Simulation summary

Fe1 S1 Se1(001) slab [P2_13], thickness t = 11.0 Å by TASK (remark: doubtful: the result may owe much to the strain of another method's geometry) → calculated lowest direct bandgap 1.163 eV
Al2 Ga1 N3(100) slab [I-4m2], thickness t = 9.4 Å by HISS → calculated lowest direct bandgap 4.417 eV; vs observed: Al2 Ga1 N3 (alloy, P63mc): band gap = 4.87 eV (film, optical transmittance and reflectance)
KCl3 [P-1] by HSEsol → calculated lowest direct bandgap 3.696 eV
Na2 Se4 Si1 Zn1(100) slab [I-4], thickness t = 10.0 Å by HSE06 hybrid DFT → calculated lowest direct bandgap 3.251 eV
K1 O6 Sc1 Ti2(001) slab [C2/c], thickness t = 8.8 Å by HISS → calculated lowest direct bandgap 5.812 eV
Pb4STe3 [C2/m] by WC → calculated lowest direct bandgap 0.611 eV
Rh1 Sr2, (111) film, ~8 Å thick, outermost Sr replaced by Na by DFT (PBEsol) → calculated lowest direct bandgap 0.535 eV
Ge1 Mg1 Sr1(100) slab [Pnma], thickness t = 7.8 Å by GW (G0W0@r2SCAN) → calculated lowest direct bandgap 0.279 eV
Tl2HfSe3 [P21/m] by HSE06 hybrid DFT → calculated lowest direct bandgap 1.330 eV
In2 P1 Sb1(100) slab [Ima2], thickness t = 10.9 Å by HISS+SOC → calculated lowest direct bandgap 1.286 eV
Cd1 In4 S1 Sb4(11-20) slab [R3m], thickness t = 6.8 Å by DFT-LDA → calculated lowest direct bandgap 0.638 eV
ThCuAsO [P4/nmm], (100) surface, 7.9 Å film by HSE06 hybrid DFT → calculated lowest direct bandgap 0.633 eV
LiBeAs [P63mc], (11-20) surface, 3.8 Å film by HISS → calculated lowest direct bandgap 1.988 eV
Li2 Mg1 N2 Zn1(11-20) slab [R3m], thickness t = 8.7 Å by HSE06 hybrid DFT → calculated lowest direct bandgap 1.950 eV
MgSO4 [I41/amd], (110) surface, 7.0 Å film by HISS → calculated lowest direct bandgap 8.051 eV
F6 Li2 Pb1(11-20) slab [P-31m], thickness t = 10.1 Å by HSE06 hybrid DFT → calculated lowest direct bandgap 2.201 eV
H4 Mg1 Sr1 [Cmc2_1] by HSE06 hybrid DFT → calculated lowest direct bandgap 4.290 eV
Mg2 S2 Te3 Zn3(11-20) slab [R3m], thickness t = 6.3 Å by r2SCAN meta-GGA → calculated lowest direct bandgap 2.608 eV
Rb2HOCl [P21/m], (010) surface, 8.8 Å film by HSE06 hybrid DFT → calculated lowest direct bandgap 4.672 eV
hexagonal La2O3 [P-3m1], (10-11) surface, 8.9 Å film by HISS+SOC → calculated lowest direct bandgap 2.553 eV; vs observed: La2O3 (C-form, Ia-3): optical gap = 5.6 eV (film, onset of strong absorption, UV absorption edge)
Ag2 Ga2 S1 Se3(100) slab [C2], thickness t = 10.9 Å by HISS → calculated lowest direct bandgap 2.748 eV
Cd1 Hg1 Te5 Zn3 [Cm] by DFT (PBEsol) → calculated lowest direct bandgap 0.562 eV
alpha-UO3(10-10) slab [P-3m1], thickness t = 16.3 Å by N12-SX → calculated lowest direct bandgap 3.659 eV; vs observed: bulk UO3 (P21): band gap = 2.17 eV (experimental value quoted from Idriss)
SnGeO4 [Pmmm] by PBEsol+D3(BJ) → calculated lowest direct bandgap 0.930 eV
Hg4 Mg1 Se1 Te4(010) slab [Imm2], thickness t = 9.1 Å by N12-SX (remark: doubtful: the cells may differ in a second way, such as a distortion that only some of them made, so their differences needn't come from the stated change) → calculated lowest direct bandgap 1.239 eV
Ag1 Au1 K2 S2(010) slab [C2/m], thickness t = 9.5 Å by HSE06 hybrid DFT → calculated lowest direct bandgap 2.974 eV
C1 Si2 Sn1(100) slab [Fmm2], thickness t = 16.5 Å by DFT-LDA → calculated lowest direct bandgap 0.726 eV
In3Ga2AsSb4 [Imm2], (100) surface, 4.4 Å film by r2SCAN+D4 → calculated lowest direct bandgap 1.030 eV
Mg2 O3 Zn1 [Ama2] by HSE06 hybrid DFT → calculated lowest direct bandgap 3.686 eV
Cd1 S1 Te2 Zn2(11-20) slab [P3m1], thickness t = 8.5 Å by PBEsol+D3(BJ) → calculated lowest direct bandgap 1.793 eV
Si1 Sn1 [P4_322] by HSE06 hybrid DFT → calculated lowest direct bandgap 0.520 eV
Cd2 Cs1 K1 Sb2(11-20) slab [P-3m1], thickness t = 4.8 Å by DFT (PBEsol) → calculated lowest direct bandgap 0.823 eV